Calculated properties

| Formula | Symmetry | Case | Method | Result | experiment |
|---|---|---|---|---|---|
| NaLiNb<sub>2</sub>O<sub>6</sub> | R3 | - | r2SCAN | lattice parameter a 5.327 Å; c lattice constant 13.87 Å; crystallographic density D<sub>x</sub> 4.555 g/cm³; mean nearest-neighbor separation 1.951 Å; shortest Na–neighbor distance in the first coordination shell 2.278 Å; longest Na–X distance (X = first-shell neighbor) 2.464 Å | - |
| InGaAsSb | Pmm2 | biaxial ε<sub>∥</sub> = -1.5%, (001) plane | PBEsol | lattice parameter a 4.226 Å; b lattice parameter 4.260 Å; c lattice constant 6.208 Å; crystallographic density D<sub>x</sub> 5.665 g/cm³; mean nearest-neighbor separation 2.569 Å; shortest As–neighbor distance in the first coordination shell 2.513 Å | - |
| PtNi<sub>3</sub>SiGe<sub>3</sub> | Pm | biaxial ε<sub>∥</sub> = -3.6%, (001) plane | PBEsol | lattice parameter a 5.149 Å; b lattice parameter 3.363 Å; c lattice constant 6.114 Å; crystallographic density D<sub>x</sub> 9.680 g/cm³; mean nearest-neighbor separation 2.327 Å; shortest Pt–neighbor distance in the first coordination shell 2.337 Å | - |
| NiCu<sub>3</sub> | Cmmm | biaxial ε<sub>∥</sub> = +2.4%, (100) plane | PBEsol | lattice parameter a 4.924 Å; b lattice parameter 7.180 Å; c lattice constant 2.573 Å; crystallographic density D<sub>x</sub> 9.104 g/cm³; mean nearest-neighbor separation 2.462 Å; shortest Cu–neighbor distance in the first coordination shell 2.462 Å | - |
| ordered Zr<sub>0.5</sub>Ti<sub>0.5</sub>Cu | P4mm | - | PBEsol | lattice parameter a 4.389 Å; c lattice constant 9.603 Å; crystallographic density D<sub>x</sub> 7.167 g/cm³; mean nearest-neighbor separation 2.664 Å; shortest Cu–neighbor distance in the first coordination shell 2.581 Å; longest Cu–X distance (X = first-shell neighbor) 3.241 Å | - |
| AuCu5Sn6 | C2/m | -3% biaxial strain in the (010) plane | PBE | lattice parameter a 12.28 Å; b lattice parameter 4.359 Å; c lattice constant 8.767 Å; crystallographic density D<sub>x</sub> 8.687 g/cm³; mean nearest-neighbor separation 2.591 Å; shortest Cu–neighbor distance in the first coordination shell 2.450 Å | - |
| Nd2Ni2In | P4/mbm | - | PBE | lattice parameter a 7.541 Å; c lattice constant 3.819 Å | - |
| TaNbVN<sub>3</sub> | P3m1 | - | PBE | lattice parameter a 2.901 Å; c lattice constant 8.431 Å; crystallographic density D<sub>x</sub> 9.914 g/cm³; mean nearest-neighbor separation 2.170 Å; shortest Ta–neighbor distance in the first coordination shell 2.214 Å; longest Ta–X distance (X = first-shell neighbor) 2.217 Å | - |
| Na<sub>2</sub>Li<sub>2</sub>TeSe<sub>3</sub> | P3m1 | at a pressure of 0.5 GPa | PBE | lattice parameter a 4.531 Å; c lattice constant 10.80 Å; crystallographic density D<sub>x</sub> 3.671 g/cm³; mean nearest-neighbor separation 2.738 Å | - |
| LaRh<sub>4</sub>Co<sub>3</sub>O<sub>12</sub> | Im-3 | - | PBE+U | lattice parameter a 7.521 Å | - |
| GeSi3 | Fmm2 | -0.5% uniaxial strain along [001] | PBEsol | lattice parameter a 3.887 Å; b lattice parameter 9.476 Å; c lattice constant 9.518 Å; crystallographic density D<sub>x</sub> 2.972 g/cm³; mean nearest-neighbor separation 2.364 Å; shortest Ge–neighbor distance in the first coordination shell 2.385 Å | - |
| PbCd2F6 | I4/mmm | - | PBE | lattice parameter a 3.962 Å; c lattice constant 17.14 Å; crystallographic density D<sub>x</sub> 6.740 g/cm³; mean nearest-neighbor separation 2.413 Å; shortest Pb–neighbor distance in the first coordination shell 2.538 Å; longest Pb–X distance (X = first-shell neighbor) 2.538 Å | - |
| InGaPAs | Pmn2<sub>1</sub> | biaxial ε<sub>∥</sub> = +2%, (001) plane | PBE | lattice parameter a 4.222 Å; b lattice parameter 8.434 Å; c lattice constant 5.736 Å; crystallographic density D<sub>x</sub> 4.722 g/cm³; mean nearest-neighbor separation 2.473 Å; shortest As–neighbor distance in the first coordination shell 2.510 Å | - |
| Cd2AsI | R-3m | -2% biaxial strain in the (10-10) plane | PBEsol | lattice parameter a 4.185 Å; c lattice constant 20.59 Å; crystallographic density D<sub>x</sub> 6.950 g/cm³; mean nearest-neighbor separation 2.834 Å; shortest I–neighbor distance in the first coordination shell 3.146 Å; longest I–X distance (X = first-shell neighbor) 3.261 Å | - |
| OsIrSe<sub>4</sub> | P2/m | at a pressure of 3 GPa | rVV10 | lattice parameter a 5.170 Å; b lattice parameter 3.658 Å; c lattice constant 6.438 Å; crystallographic density D<sub>x</sub> 9.524 g/cm³; mean nearest-neighbor separation 2.519 Å; shortest Os–neighbor distance in the first coordination shell 2.512 Å | - |
| Ti<sub>2</sub>TaCu<sub>3</sub> | P3m1 | - | PBEsol | lattice parameter a 2.741 Å; c lattice constant 13.31 Å; crystallographic density D<sub>x</sub> 8.959 g/cm³; mean nearest-neighbor separation 2.654 Å; shortest Ti–neighbor distance in the first coordination shell 2.675 Å; longest Ti–X distance (X = first-shell neighbor) 2.974 Å | - |
| Ni<sub>2</sub>H | R-3m | [0001] axis strained uniaxially by -1% | PBE | lattice parameter a 2.570 Å; c lattice constant 12.44 Å; crystallographic density D<sub>x</sub> 8.292 g/cm³; mean nearest-neighbor separation 1.828 Å; shortest H–neighbor distance in the first coordination shell 1.828 Å; longest H–X distance (X = first-shell neighbor) 1.828 Å | - |
| Y<sub>2</sub>TaNbO<sub>8</sub> | P2 | at a pressure of 12 GPa | r2SCAN | lattice parameter a 5.034 Å; b lattice parameter 5.273 Å; c lattice constant 5.211 Å; crystallographic density D<sub>x</sub> 6.991 g/cm³; mean nearest-neighbor separation 1.953 Å; shortest Nb–neighbor distance in the first coordination shell 1.843 Å | - |
| orthorhombic LaTaO<sub>4</sub> | - | - | LDA | lattice parameter a 3.922 Å; b lattice parameter 14.45 Å; c lattice constant 5.560 Å; crystallographic density D<sub>x</sub> 8.094 g/cm³; mean nearest-neighbor separation 2.006 Å; shortest La–neighbor distance in the first coordination shell 2.346 Å | a = 3.948, b = 14.688, c = 5.679 Å (diffraction, on the paper's own axes) |
| TiVO<sub>4</sub> | P2<sub>1</sub>/c | - | PBE+U | lattice parameter a 7.465 Å; b lattice parameter 4.718 Å; c lattice constant 9.762 Å; conventional unit-cell parameter β 129.0 degrees | - |
| Li<sub>2</sub>TaNbO<sub>6</sub> | C2 | biaxial ε<sub>∥</sub> = +1%, (100) plane | PBEsol | lattice parameter a 5.024 Å; b lattice parameter 9.691 Å; c lattice constant 5.095 Å; crystallographic density D<sub>x</sub> 5.247 g/cm³; mean nearest-neighbor separation 1.975 Å; shortest Ta–neighbor distance in the first coordination shell 1.956 Å | - |
| DyNiPb<sub>4</sub> | Cmcm | - | PBE | lattice parameter a 4.318 Å; b lattice parameter 21.90 Å; c lattice constant 6.741 Å | - |
| ordered Zr<sub>0.5</sub>Ti<sub>0.5</sub>N | R-3m | biaxial ε<sub>∥</sub> = +1.5%, (0001) plane | PBEsol | lattice parameter a 3.150 Å; c lattice constant 30.04 Å; crystallographic density D<sub>x</sub> 6.451 g/cm³; mean nearest-neighbor separation 2.196 Å; shortest N–neighbor distance in the first coordination shell 2.157 Å; longest N–X distance (X = first-shell neighbor) 2.259 Å | - |
| CuNi5F12 | Cmmm | - | PBE+U | lattice parameter a 6.622 Å; b lattice parameter 6.666 Å; c lattice constant 9.395 Å | - |
| ordered Hg<sub>0.25</sub>Zn<sub>0.75</sub>Te | Amm2 | [010] axis strained uniaxially by -3% | PBEsol | lattice parameter a 4.373 Å; b lattice parameter 8.480 Å; c lattice constant 12.58 Å; crystallographic density D<sub>x</sub> 6.458 g/cm³; mean nearest-neighbor separation 2.638 Å; shortest Hg–neighbor distance in the first coordination shell 2.765 Å | - |
| ordered W<sub>0.5</sub>Mo<sub>0.5</sub>Ru<sub>3</sub> | P-6m2 | [0001] axis strained uniaxially by -2% | PBE | lattice parameter a 5.530 Å; c lattice constant 4.274 Å; crystallographic density D<sub>x</sub> 13.00 g/cm³; mean nearest-neighbor separation 2.666 Å; shortest Mo–neighbor distance in the first coordination shell 2.664 Å; longest Mo–X distance (X = first-shell neighbor) 2.765 Å | - |
| K<sub>2</sub>NiAs<sub>2</sub>O<sub>7</sub> | P2<sub>1</sub>2<sub>1</sub>2 | - | PBE+U | lattice parameter a 8.247 Å; b lattice parameter 8.509 Å; c lattice constant 5.830 Å | - |
| Ta3NbO10 | Amm2 | at 3 GPa | PBEsol | lattice parameter a 7.062 Å; b lattice parameter 7.054 Å; c lattice constant 9.327 Å; crystallographic density D<sub>x</sub> 5.688 g/cm³; mean nearest-neighbor separation 1.857 Å; shortest Nb–neighbor distance in the first coordination shell 1.846 Å | - |
| ZnCrMnO4 | C2/c | - | PBE+U | lattice parameter a 8.296 Å; b lattice parameter 8.446 Å; c lattice constant 6.022 Å; conventional unit-cell parameter β 133.0 degrees | - |
| CoMnP | P-62m | started as P-62m | PBEsol | lattice parameter a 5.769 Å; c lattice constant 3.388 Å; crystallographic density D<sub>x</sub> 7.389 g/cm³; mean nearest-neighbor separation 2.245 Å; shortest Co nearest-neighbor distance 2.183 Å | - |
| In<sub>3</sub>GaSe<sub>3</sub>S | P3m1 | at a pressure of 4 GPa | PBE+D3(BJ) | lattice parameter a 3.824 Å; c lattice constant 15.56 Å; crystallographic density D<sub>x</sub> 5.756 g/cm³; mean nearest-neighbor separation 2.543 Å; shortest Se–neighbor distance in the first coordination shell 2.477 Å; longest Se–X distance (X = first-shell neighbor) 2.604 Å | - |
| Ru<sub>3</sub>Ni | Pmmm | at a pressure of 2.5 GPa | PBEsol | lattice parameter a 2.635 Å; b lattice parameter 3.696 Å; c lattice constant 5.169 Å; crystallographic density D<sub>x</sub> 11.94 g/cm³; mean nearest-neighbor separation 2.545 Å; shortest Ru–neighbor distance in the first coordination shell 2.505 Å | - |